Task: estimate the hybrid DFT (HSE06) result for CsSb2F7 (C2/c).
Answer: theoretical direct band gap 5.70 eV

Task: estimate the DFT (PBE) result for Na2H(OH) (Pma2).
Answer: G-modulus 7.6 GPa and elastic modulus (E) 20 GPa

Task: estimate the DFT (r2SCAN) result for ScMn6Zn2Ge4 (P6/mmm).
Answer: calculated density 6.91 g/cm^3, energy of cohesion 3.41 eV atom⁻¹ and DOS at E_F 0.413 per eV per atom

Task: estimate the r2SCANh result for CdAl4S7 (C2).
Answer: E_f -1.21 eV atom⁻¹

As measured, SrCO3 (Pnma) has a volume of 12.95 Å³/atom (diffraction).
Q: What does hybrid DFT (HSE06) give for SrCO3 (strontium carbonate) (P2_1/m)?
A: The atomic volume is 13.5 Å^3/atom.

Q: What does DFT (PBE) give for Nd2ScSi2 (P4/mbm) (remark: 4f moments left out)?
A: The net magnetization is 0.00 Bohr magnetons per atom.

Q: What does r2SCAN+rVV10 give for K4PdP2Br2 (Cmcm)?
A: The net magnetization is 0.00 Bohr magnetons per atom.

Task: estimate the DFT (r2SCAN) result for NaAg2CuF6 (P2_1).
Answer: calculated density 5.33 g/cm^3, decomposition energy ΔE_d (compound minus competing phases) -1 meV atom⁻¹ and energy of cohesion 3.41 eV atom⁻¹